First-principles data

Mn3Se2S4 (space group Pbca) | HSE06 hybrid DFT | calculated minimum direct band gap 1.97 eV
chalcopyrite-type ZGP | HSE06 hybrid DFT | calculated minimum direct band gap 2.04 eV [measured: smallest direct gap 2.34 eV (chalcopyrite, 298 K, at Gamma)]
Gd2SCl4 (space group C2/c) | HSE06 hybrid DFT | calculated minimum direct band gap 4.72 eV
CaO3 (space group P-421m) | HSE06 hybrid DFT | calculated minimum direct band gap 4.99 eV | volumetric mass density 3.347 g cm⁻³ | formation energy with respect to competing phases 237 meV atom⁻¹
γ-tellurium dioxide (space group P212121) | HSE06 hybrid DFT | calculated minimum direct band gap 4.47 eV [measured: TeO2 (alpha-TeO2 (paratellurite), P41212): smallest direct gap 3.79 eV (powder, diffuse reflectance spectroscopy)]
BiNiO4 (space group I41md) | HSE06 hybrid DFT | calculated minimum direct band gap 1.54 eV | volumetric mass density 7.89 g cm⁻³ | formation energy with respect to competing phases 185 meV atom⁻¹
NaTe (space group Pbcn) | HSE06 hybrid DFT | calculated minimum direct band gap 1.21 eV | volumetric mass density 4.12 g cm⁻³ | formation energy with respect to competing phases 6 meV atom⁻¹
Mg2ZnS3 (space group Cmc21) | HSE06 hybrid DFT | calculated minimum direct band gap 4.23 eV
FeSbO4 (space group I41md) | HSE06 hybrid DFT | calculated minimum direct band gap 3.13 eV | volumetric mass density 6.08 g cm⁻³ | formation energy with respect to competing phases -72 meV atom⁻¹ [measured: FeSbO4 (rutile, P42/mnm): density 6 g/cm³ (powder)]
Sc3InS6 (space group R3) | HSE06 hybrid DFT | calculated minimum direct band gap 2.83 eV
KBaP3O9 (space group P-1) | HSE06 hybrid DFT | calculated minimum direct band gap 7.48 eV
BaP3 (space group C2/m) | HSE06 hybrid DFT | calculated minimum direct band gap 1.29 eV
trirutile Ta2VO6 | HSE06 hybrid DFT | calculated minimum direct band gap 1.63 eV | volumetric mass density 8.11 g cm⁻³ | formation energy with respect to competing phases -45 meV atom⁻¹
ordered Sb2Se2.25S0.75 (space group P-1) | HSE06 hybrid DFT | calculated minimum direct band gap 1.57 eV
alpha-PbAlO(BO3) | r²SCANh | calculated minimum direct band gap 4.21 eV | volumetric mass density 6.36 g cm⁻³ | formation energy with respect to competing phases -28 meV atom⁻¹
mullite-type Bi2Fe4O9 | r²SCANh | calculated minimum direct band gap 3.02 eV | volumetric mass density 6.44 g cm⁻³ | formation energy with respect to competing phases -5 meV atom⁻¹ [measured: density 6.51 g/cm³ (orthorhombic, ceramic); Bi2Fe4O9 (Pbam): smallest direct gap 2.8 eV (film, optical)]